CoPSe (space group P21/c), +2.4% biaxial strain in the (100) plane by PBEsol -> V/N 15.0 Å³ per atom
cubic cadmium polonide (CdPo) (space group F-43m, #216) by r2SCAN -> V/N 38.5 Å³ per atom; vs expt.: volume 37.01 Å³/atom (diffraction)
trigonal Al6IrNiPt2 (space group P3m1, #156) by PBEsol -> V/N 15.3 Å³ per atom
tetragonal Ga2TiCd (space group P4/mmm, #123) by PBEsol -> V/N 16.3 Å³ per atom
monoclinic ReRh3As4 (space group Pm, #6), biaxial ε∥ = +2%, (001) plane by PBEsol -> V/N 15.6 Å³ per atom
orthorhombic Fe3MnB4 (space group Pmm2, #25) by PBEsol -> V/N 7.8 Å³ per atom
tetragonal Nb2TiSi2 (space group P4/mbm, #127), biaxial ε∥ = -0.75%, (001) plane by r2SCAN -> V/N 15.4 Å³ per atom
CsRbCu2F6 (space group I422) by r2SCAN -> V/N 15.3 Å³ per atom
rhombohedral HfOI2 (space group R3m, #160), at 0.5 gigapascals by rev-vdW-DF2 -> V/N 23.7 Å³ per atom
trigonal PbMnTeO6 (space group P312, #149) by r2SCAN (remark: not the ground state) -> V/N 13.6 Å³ per atom
tetragonal InAgNiMg (space group P-42m, #111) by PBEsol -> V/N 16.2 Å³ per atom
orthorhombic PbFBr (space group Cmcm, #63), relaxed from Cmcm by r²SCAN+rVV10 -> V/N 26.5 Å³ per atom; vs expt.: PbFBr (P4/nmm): volume 22.10 Å³/atom (diffraction)
hexagonal palladium silicide, -0.75% uniaxial deformation along [11-20] by PBEsol -> V/N 13.9 Å³ per atom; vs expt.: unstrained Pd2Si (P-62m): volume 13.94 Å³/atom (diffraction)
Nb3Au5 (space group P4/mmm) by r2SCAN -> V/N 17.7 Å³ per atom
orthorhombic inverse perovskite Sr3SiO, biaxial ε∥ = -1.2%, (001) plane by r2SCAN -> V/N 25.4 Å³ per atom; vs expt.: unstrained Sr3SiO (Pnma): volume 25.54 Å³/atom (diffraction)
tetragonal NbRbCs2OF5 (space group I4mm, #107), biaxial ε∥ = +2%, (100) plane by LDA -> V/N 19.4 Å³ per atom
tetragonal CuNiZr4 (space group I422, #97) by SevenNet-l3i5 (machine-learned potential) -> V/N 18.9 Å³ per atom
C6H2B2Cl2O4 (space group P-1), at 2 GPa by rVV10 -> V/N 11.4 Å³ per atom; vs expt.: C6H2B2Cl2O4 (P-1) at ambient pressure: volume 13.04 Å³/atom (100 K, diffraction)
cubic carbon dioxide (CO2) (space group Fm-3m, #225) by LDA -> V/N 7.0 Å³ per atom; vs expt.: CO2 (Pa-3): volume 14.82 Å³/atom (150 K, diffraction)
orthorhombic Zr3GeAs (space group Cmcm, #63) by LDA -> V/N 20.1 Å³ per atom
rhombohedral AlCu2Sr2 (space group R-3m, #166) by r²SCAN+SOC -> V/N 29.3 Å³ per atom
rhombohedral Pb2Ir3Co3Ca4 (space group R-3m, #166), biaxial ε∥ = +2%, (0001) plane by PBEsol -> V/N 19.1 Å³ per atom
orthorhombic NbBi3O7 (space group C2221, #20), biaxial ε∥ = +0.8%, (010) plane by CHGNet 0.3.0+D3(BJ) (machine-learned potential) -> V/N 15.0 Å³ per atom
tetragonal Hg3Zn2Te5 (space group I-4m2, #119) by PBEsol -> V/N 31.8 Å³ per atom